First-principles data

[PBE] Al2O3 (space group Pna21), +2.4% biaxial strain in the (010) plane: calculated smallest valence-to-conduction band gap at the same k-point = 4.482 eV; vs experiment: unstrained Al2O3 (R-3c): band gap = 9.6 eV (XPS valence edge plus core-level electron energy loss onset)
[PBEsol] monoclinic AgCu4Ni (space group #6): mean density of states in a window of roughly ±0.2 eV centred on EF = 0.388 states/eV per atom
[PBE] monoclinic Ga3InN4 (space group #8): atomic volume = 12.8 A^3/atom
[PET-OMat-S (machine-learned potential)] rutile SnO2 (space group P42/mnm): elastic modulus C11 = 53.77 GPa, elastic modulus C12 = 293.4 GPa, elastic modulus C13 = 126.8 GPa, elastic modulus C33 = 370.6 GPa, elastic modulus C44 = 85.83 GPa; vs experiment: C11 = 261.7 GPa (cassiterite (rutile structure), 298 K), C12 = 177.2 GPa (single crystal), C13 = 156 GPa (single crystal, ultrasonic pulse superposition), C33 = 449 GPa (single crystal, ultrasonic pulse superposition), C44 = 103.1 GPa (single crystal, 300 K)
[PBEsol] cubic Ni3Pd (space group #225), under 7.5 GPa pressure: net magnetic moment μ = 0.45 μB per atom; vs experiment: Ni0.75Pd0.25 (alloy, Fm-3m) at ambient pressure: saturation moment per atom = 0.59 μB
[PET-OMat-S (machine-learned potential)] W4CoAg (space group R-3m): heat of formation = 0.78 eV per atom
[PBEsol] monoclinic AlInSe3 (space group #12), +4.5% axial strain in the [100] direction: distance from indium to the furthest atom in its first coordination sphere = 2.716 Å, mean transverse strain ε_trans = -1.526 %
[PBE] ZrGeO4 (space group P21/m): atomic volume = 12.1 A^3/atom; vs experiment: ZrGeO4 (I41/a): volume = 10.41 Å³/atom (diffraction)